First-principles data

scheelite LiYF4 by HSE06 -> length of lattice vector a 5.178 Å, c-axis length 10.743 Å; vs observed: a = 5.197, c = 10.735 Å
rhombohedral BiI3 (R-3) by RPBE (remark: it relaxed far from the starting structure) -> length of lattice vector a 8.049 Å, c-axis length 26.308 Å; vs observed: a = 7.525, c = 20.72 Å (rhombohedral layered, hexagonal setting, X-ray diffraction)